Q: What does HSE06 give for tetragonal Ta3In (P4/mmm) (-2.4% equibiaxial strain in (100))?
A: The softest optical mode frequency at q = 0 (negative if unstable) is 108.2 cm⁻¹.

Task: estimate the N12-SX result for rhombohedral MgZn3O4 (R-3m) (at 8 gigapascals).
Answer: theoretical Eg 3.62 eV
In the lab, MgZn3O4 (alloy, P63mc) shows a band gap of 3.83 eV (film, optical absorption).

Task: estimate the r2SCAN result for AgSbF6 (R-3) (at 6 GPa).
Answer: softest optical mode frequency at q = 0 (negative if unstable) 77.50 cm⁻¹, one-third of the trace of the high-frequency dielectric tensor 2.483 and long-wavelength index of refraction (isotropic average) 1.576

Q: What does HSE06 give for monoclinic Mg2ZrTiN4 (P2/m)?
A: The unit-cell edge length a is 5.355 Å, the b is 3.110 Å, the c-axis length is 5.374 Å, the density ρ is 4.797 g/cm^3, the average nearest-neighbor distance is 2.148 Å and the conventional unit cell angle β is 109.5 deg.

Task: estimate the LDA result for monoclinic germanium dioxide (GeO2) (C2/m).
Answer: formation enthalpy -2.01 eV atom⁻¹
In experiments on GeO2 (phase not stated), the formation enthalpy is -131.7 kcal/mol (298 K).

Task: estimate the rigid-ion Morse (force field) result for Zn2SiO4 (I-42m) (-0.5% uniaxial strain along [001]).
Answer: mean atomic volume 12.3 Å³/atom
In the lab, unstrained Zn2SiO4 (R-3) shows a volume of 12.42 Å³/atom (diffraction).

Q: What does HSE06 give for monoclinic AuSn (P21/m) (remark: without LO-TO splitting)?
A: The top zone-centre optical mode is 141 cm⁻¹.

Task: estimate the SCAN result for monoclinic zirconium disulfide (ZrS2) (P21/m).
Answer: theoretical smallest valence-to-conduction band gap at the same k-point 1.601 eV

Q: What does PBEsol give for tetragonal AgAu (P4/nmm)?
A: The phonon resistivity ρph perpendicular to c at room temperature is 2.230 micro-ohm cm, the ρc (phonon-limited, 300 K) is 2.737 micro-ohm cm, the λ is 0.157 and the electronic mean free path at room temperature is 37.91 nm.

Q: What does PBEsol give for PtNiGa (P63/mmc) (remark: without LO-TO splitting)?
A: The top zone-centre optical mode is 266 cm⁻¹.

Task: estimate the WC result for trigonal Al3PAsSb (P3m1) (remark: doubtful: it includes the strain energy of another functional's geometry).
Answer: formation enthalpy -0.35 eV atom⁻¹

Q: What does PET-MAD-S 1.6 (machine-learned potential) give for LaPdSi (P-6m2) (+2.4% uniaxial strain along [1-100], other dimensions held)?
A: The E_strained − E_unstrained is 5.352 meV atom⁻¹ and the uniaxial stress (+ tensile, − compressive) is 3.135 GPa.

Task: estimate the r2SCAN result for trigonal SrMgIn2Zn2 (P-3m1).
Answer: mean atomic volume 23.7 Å³/atom

Q: What does MACE-MPA-0 (machine-learned potential) give for cubic Zr6PtCu (Pm-3)?
A: The mean atomic volume is 20.2 Å³/atom.

Q: What does HSE06 give for trigonal Ti2MoAlC2 (P3m1) (remark: doubtful: it includes the strain energy of another functional's geometry)?
A: The formation enthalpy is -0.70 eV atom⁻¹.

Q: What does PBEsol give for trigonal Cs2PbF6 (P-3m1) (at 4.5 gigapascals)?
A: The mean atomic volume is 17.3 Å³/atom.

Q: What does r2SCAN give for hexagonal InGaAlP3 (P63mc)?
A: The density ρ is 3.808 g/cm^3, the average nearest-neighbor distance is 2.396 Å, the unit-cell edge length a is 3.955 Å, the c-axis length is 19.60 Å and the average nearest-neighbor distance at the 4-coordinate P site is 2.433 Å.

Task: estimate the rMS-RPBEl result for tetragonal YCuNiP2 (I-4m2).
Answer: DOS near EF (about ±0.2 eV) 0.477 states/eV per atom

Task: estimate the PBEsol result for hexagonal Ba2Zn2SiPb (P-6m2).
Answer: DOS near EF (about ±0.2 eV) 0.367 states/eV per atom, G_Hill 26.16 GPa, Hill-averaged Young's modulus 64.98 GPa, elastic stiffness c11 86.06 GPa, elastic stiffness c12 30.22 GPa and elastic stiffness c13 23.87 GPa

Q: What does PBEsol give for tetragonal In4P2AsSb (I-4)?
A: The bulk modulus K is 56 GPa.

Q: What does HSE06 give for tetragonal MgCd4Se2Te3 (I-4m2)?
A: The theoretical smallest valence-to-conduction band gap at the same k-point is 1.587 eV and the direction-averaged hole mass mh (harmonic mean) is 0.301 mₑ.

Q: What does DD-RSH-CAM give for orthorhombic In3AlP3As (Amm2) (-1.2% equibiaxial strain in (010))?
A: The theoretical Eg is 1.76 eV.

Q: What does PBEsol+SOC give for Heusler NbCo2Al (Fm-3m) ([001], [110] shear strain component = +3%)?
A: The DOS near EF (about ±0.2 eV) is 0.367 states/eV per atom, the largest atomic spin magnetic moment is 1.003 μB and the largest absolute orbital contribution to an atom's magnetic moment is 0.036 μB.
Measurements on unstrained NbCo2Al (Fm-3m) find an ordered moment of 0.67 μB (for Co).

Task: estimate the r²SCAN+rVV10 result for tetragonal Sc3NiZn2 (P4/mmm).
Answer: formation enthalpy -0.44 eV atom⁻¹